DFT results

Task: estimate the r2SCAN result for monoclinic tungsten diphosphide (under uniaxial strain of -1.5% in the [100] direction) (remark: without LO-TO splitting).
Answer: top zone-centre optical mode 500 cm⁻¹
When unstrained WP2 (C2/m) is measured, the highest zone-centre phonon is 508 cm⁻¹ (single crystal, Raman scattering).

Task: estimate the PBEsol result for LuPd2Ag in P4/mmm (on the lattice of ScPd2Ag) (remark: without LO-TO splitting).
Answer: top zone-centre optical mode 207 cm⁻¹